compound; space group; case; experiment; functional; remark; result
BiSbSSe2; Cm; -; -; HSE06+D3(BJ); -; calculated band gap 0.83 eV
YIn2GaO6; P-6m2; -; -; PET-OMat-S (machine-learned potential); -; volume 13.6 Å³/atom
1T-NbSe2; P-3m1; +1.8% [11-20]/[0001] shear strain; -; HSE06+D3(BJ); -; "density of states within about 0.2 eV of the Fermi level 0.417 states/eV per atom; mean Fermi velocity 6.470 10⁵ m/s; energy relative to the unstrained cell 0.679 meV/atom; shear stress 0.590 GPa"
Na2AgCl3; Immm; -; -; r2SCAN; -; volume 21.8 Å³/atom
InSb2O4Br; P4/mmm; -; -; M11; -; "onset of strong absorption (10 per μm) 7.815 eV; reflectance at 589 nm 10.50 %; refractive index at 589 nm 1.958; extinction coefficient at 589 nm 0.000; refractive index at 193 nm 2.266; extinction coefficient at 193 nm 0.000"
Cr5Al; P4/mmm; -; -; LDA; -; "density of states within about 0.2 eV of the Fermi level 1.377 states/eV per atom; largest spin moment on one atom 0.000 μB"
ScGa; P21/m; -; -; r2SCAN; -; "lattice constant a 4.043 Å; lattice constant b 3.872 Å; lattice constant c 5.474 Å; density 4.782 g/cm³; mean distance to the nearest neighbour 2.698 Å; mean distance from Ga to its 9 nearest neighbours 2.820 Å"
MgCo3Mn6O16; P3m1; -; -; PBEsol; "not the ground state; doubtful"; net moment 1.04 μB/atom
greenockite (CdS); -; +0.75% [0001]/[1-100] shear strain; -; vdW-DF-cx; -; "energy relative to the unstrained cell 0.049 meV/atom; shear stress 0.087 GPa"
RuAsSe; P21/c; -; -; PBEsol; -; volume 17.3 Å³/atom
NiAs-type PtSn; P63/mmc; biaxial ε_∥ = +0.75%, (0001) plane; unstrained PtSn (P63/mmc): volume 19.81 Å³/atom (diffraction); PET-OMat-S (machine-learned potential); -; volume 21.0 Å³/atom
NaLi2Zr3Rh3Sn3; Imm2; at 6 GPa; -; PET-MAD-S 1.6+D3(BJ) (machine-learned potential); -; volume 16.2 Å³/atom
Ru5Si; Cmmm; -; -; PBEsol; -; density of states within about 0.2 eV of the Fermi level 1.016 states/eV per atom
tetragonal Heusler FeRh2Sb; -; -; -; PBEsol; -; lowest optical phonon at the zone centre (negative if imaginary) 116.4 cm⁻¹
GaAlAs2; P3m1; biaxial ε_∥ = +1%, (0001) plane; -; r²SCAN+D3(BJ); -; calculated band gap 1.13 eV
Cs2PuBr3Cl3; P1; -; -; r2SCAN; doubtful: it includes the strain energy of another functional's geometry; energy of formation -2.15 eV/atom
Ga5Al2SbAs6; R3m; -; -; MS2; doubtful: it includes the strain energy of another functional's geometry; energy of formation -0.37 eV/atom
La3Ga2; I4/mmm; +3% biaxial strain in the (001) plane, other dimensions held; -; PBEsol; without LO-TO splitting; top optical phonon 118 cm-1
ZrNiAgAl; P-3m1; -; -; LDA; -; energy of formation -0.43 eV/atom
MgGa2Se3Te; P1; -; -; LDA; -; calculated band gap 1.60 eV
RbYS2; R-3m; -; a = 4.044 Å (X-ray diffraction); PBEsol; -; "lattice constant a 4.018 Å; lattice constant c 22.68 Å; density 3.747 g/cm³; mean distance to the nearest neighbour 2.877 Å; shortest distance from S to its first shell of neighbours 2.743 Å; longest distance from S to its first shell of neighbours 2.743 Å"
Sr4AsP11; P1; -; -; r2SCAN; -; calculated band gap 1.64 eV
Mo2IrAl9; P312; -; -; PBEsol; -; "elastic constant C33 275.6 GPa; elastic constant C44 95.35 GPa; Poisson's ratio (Hill average) 0.260; longitudinal speed of sound in a polycrystal 6.630 km/s; transverse speed of sound in a polycrystal 3.777 km/s; elastic Debye temperature 508.0 K"
Pt4Pd3Au5; Cm; -; -; HSE06; -; volume 16.0 Å³/atom